Calculated properties

HISS predicts that a monoclinic Ru6Ta5Zr(001) slab (P2/m) (film thickness 13.6 Å) has a calculated bandgap of 0.00 eV.

DFT-HSE06 predicts that a (11-20) film of Mo2C (about 10 Å thick, with Ti for the outermost Mo) has a calculated bandgap of 0.00 eV.

DFT-HSE06 gives the (100) surface of Fe2PdAl2B2 (Cmmm) (4.3 Å film) a calculated bandgap of 0.00 eV.

DFT-PBEsol gives a hexagonal B6CrV2(10-10) slab (P6/mmm) (film thickness 4.4 Å) a calculated bandgap of 0.00 eV.

DFT-HSE06 predicts that an anticotunnite lithium oxide(001) slab (film thickness 5.8 Å) has a calculated bandgap of 3.59 eV. Experimentally, bulk Li2O (Fm-3m) has a band gap of 8.0 eV.

HSE03 gives a (110) film of SnSe (about 8 Å thick, with S for the outermost Se) a calculated bandgap of 1.01 eV.

BEEF-vdW gives orthorhombic GaInS3 (Cmc21) a calculated bandgap of 1.71 eV. As measured, GaInS3 (P61) has a band gap of 2.73 eV (imaging spectroscopic ellipsometry).

DFT-HSE06 gives Ru2PtAl3 (P4/mmm) a calculated bandgap of 0.00 eV.

r2SCAN+SOC gives an orthorhombic CuIrMg3(110) slab (Cmcm) (film thickness 8.6 Å) a calculated bandgap of 0.00 eV.

HSE06+D3(BJ) gives a sheet of SbSe2 (R-3m) (1 layer) a calculated bandgap of 0.00 eV.

HISS gives cubic manganese hexafluorotitanate (Fm-3m) a calculated bandgap of 4.88 eV.

HSE12s predicts that a monoclinic Au6RhZr2(001) slab (C2/m) (film thickness 12.5 Å) has a calculated bandgap of 0.00 eV.

HISS gives a trigonal BaMnP2Se8(10-10) slab (P-3) (film thickness 15.8 Å) a calculated bandgap of 0.38 eV.

DFT-HSE06 predicts that a slab model of the (100) surface of RhSrZn (film thickness ~9 Å, plane indexed on the ordered lattice, Ru replacing the outermost Rh atoms) has a calculated bandgap of 0.00 eV.

HSEsol gives a tetragonal BaCaSr4(110) slab (P4/mmm) (film thickness 13.3 Å) a calculated bandgap of 0.00 eV.

DFT-HSE06 gives a slab model of the (001) surface of Cu5Pt6Sb (film thickness ~12 Å, plane indexed on the ordered lattice, Ag replacing the outermost Cu atoms) a calculated bandgap of 0.00 eV.

HISS predicts that Sc4CoRu3C8 (I-42m) has a calculated bandgap of 0.00 eV.

DFT-HSE06 predicts that a rhombohedral AgAl2Cu4Ni(11-20) slab (R3m) (film thickness 8.3 Å) has a calculated bandgap of 0.00 eV.

DFT-HSE06 predicts that monoclinic Au4Ba3Cu2 (C2/m) has a calculated bandgap of 0.00 eV.

DFT-PBEsol gives a hexagonal dihafnium selenide(0001) slab (P63/mmc) (film thickness 12.2 Å) a calculated bandgap of 0.00 eV.

DFT-HSE06 predicts that tetragonal CaGe2PdPt (P4/nmm) has a calculated bandgap of 0.00 eV.

PBEsol+DMFT gives tetragonal AlLiPtTi (P4/nmm) a calculated bandgap of 0.00 eV.

r2SCAN+rVV10 gives the (001) surface of Li2Cu2TiS4 (I-42m) (16.8 Å film) a calculated bandgap of 1.86 eV.

DFT-HSE06 gives a slab model of the (100) surface of AgBa2 (thickness ≈ 12 Å) a calculated bandgap of 0.00 eV.

DFT-HSE06 gives the (10-10) surface of K2AgVCl6 (P-3m1) (11.9 Å film) a calculated bandgap of 2.72 eV.

DFT-PBEsol gives monoclinic Au2Ca3In8Ir2Sr (Cm) a calculated bandgap of 0.00 eV.

DFT-r2SCAN gives the (100) surface of TiPd3 (I4/mmm) (5.8 Å film) a calculated bandgap of 0.00 eV.

HSE06+D3 gives a two-dimensional crystal of monoclinic ordered MoSe1.5Te0.5 (C2/m) (thickness of 2 layers) a calculated bandgap of 1.54 eV. When MoSe1.5Te0.5 (alloy, P63/mmc) is measured, the optical gap is 1.42 eV (1 layer, photoluminescence peak).

DFT-r2SCAN gives monoclinic bismuth selenide (P21/m) a calculated bandgap of 1.24 eV. As measured, Bi2Se3 (tetradymite, R-3m) has a band gap of 0.27 eV (298 K).

DFT-HSE06 gives a monoclinic CoO6ReSr2(010) slab (P21/c) (film thickness 5.5 Å) (remark: not the ground state) a calculated bandgap of 2.05 eV.

DFT-r2SCAN predicts that trigonal BaLaSi2Zn2 (P-3m1) has a calculated bandgap of 0.00 eV.

HISS gives an orthorhombic BiGaO3(010) slab (Pmc21) (film thickness 11.8 Å) a calculated bandgap of 2.82 eV.